Calculated properties

PBEsol run on TiFeCoGa (F-43m, no. 216) finished: D_calc = 8.204 g cm⁻³, mean NN distance = 2.481 Å, a-axis lattice constant = 5.730 Å, mean bond length between the Ga site and its 8 nearest neighbours = 2.481 Å
MACE-MPA-0 (machine-learned potential) run on SrLi6Zn4 (P-6m2, no. 187), on the lattice of SrMg6Zn4 finished: bulk modulus B_0 = 15 GPa
PET-MAD-S 1.6 (machine-learned potential) run on In4Ga2P3As3 (P-4m2) finished: lowest ω_opt(Γ) (< 0 if imaginary) = 43.76 cm^-1
r2SCAN run on MgSb2O6 (P-421m) finished: heat of formation = -1.88 eV/atom; vs expt.: MgSb2O6 (bystromite (tetragonal), P42/mnm): formation enthalpy -1743 kJ/mol (powder, 298.15 K, high-temperature oxide melt solution calorimetry)
SCAN run on rock-salt SrS (Fm-3m) finished: computed E_g (direct) = 3.414 eV; vs expt.: smallest direct gap 4.83 eV (NaCl type, single crystal, 2 K, direct gap at X point)
r2SCAN-L run on TiAgF6 (Fm-3m, no. 225) finished: volume per atom = 16.8 Å3/atom; vs expt.: TiAgF6 (P-1): volume 14.10 Å³/atom (diffraction)
PBEsol+DMFT run on A15 V3Sn finished: largest screened d-shell local moment in the paramagnetic phase = 0.411 Bohr magnetons, largest instantaneous d-shell magnetic moment = 1.960 Bohr magnetons, quasiparticle mass enhancement factor m*/m_b = 1.438
r2SCAN run on Mn6SiGeC2 (I-42m), +3% biaxial strain in the (001) plane finished: magnetic moment = 1.54 μB per atom
optB88-vdW run on KHBr2 (I4/mcm, no. 140) finished: bulk modulus B_0 = 20 GPa
HSE06 run on Co3Au3Ag2 (Pm, no. 6) finished: computed band-gap energy = 0.00 eV
MACE-MPA-0 (machine-learned potential) run on KFeAlH6 (P312, no. 149) finished: single-crystal elastic constant C44 = 15.07 GPa, polycrystalline Poisson's ratio ν (Hill average) = 0.285, speed of sound (longitudinal, polycrystalline) = 6.292 km/s, polycrystalline transverse sound velocity = 3.448 km/s, θ_D from the mean sound velocity = 524.9 K
LDA run on fluorite-type iron disilicide, +4.5% shear strain between [110] and [001] finished: electronic DOS in a window of about ±0.2 eV centered on the Fermi energy = 0.828 states/eV per atom, mean Fermi velocity ⟨v_F⟩ = 4.120 10⁵ m/s
HSE06 run on anti-Ruddlesden–Popper Ca4As2O (I4/mmm), +0.75% biaxial strain in the (100) plane finished: unit-cell parameter c = 15.55 Å, D_calc = 3.357 g cm⁻³, mean NN distance = 2.588 Å, minimum distance from O to its nearest neighbors = 2.266 Å, maximum first-shell O–neighbour separation r_max = 2.290 Å, strain perpendicular to the (100) plane = -0.283 %; vs expt.: unstrained Ca4As2O (I4/mmm): c = 15.449 Å
r2SCAN run on KCr2F7 (Cmmm, no. 65), on the lattice of KTi2F7 finished: mean NN distance = 2.027 Å, mean bond length between the Cr site and its 7 nearest neighbours = 2.027 Å
LDA run on Co7Pt (Fm-3m, no. 225), +1% biaxial strain in the (001) plane finished: magnetic moment = 1.46 μB per atom
HSE06 run on Mg3Zn3S4Se2 (P3m1, no. 156) finished: electron effective mass = 0.21 m_e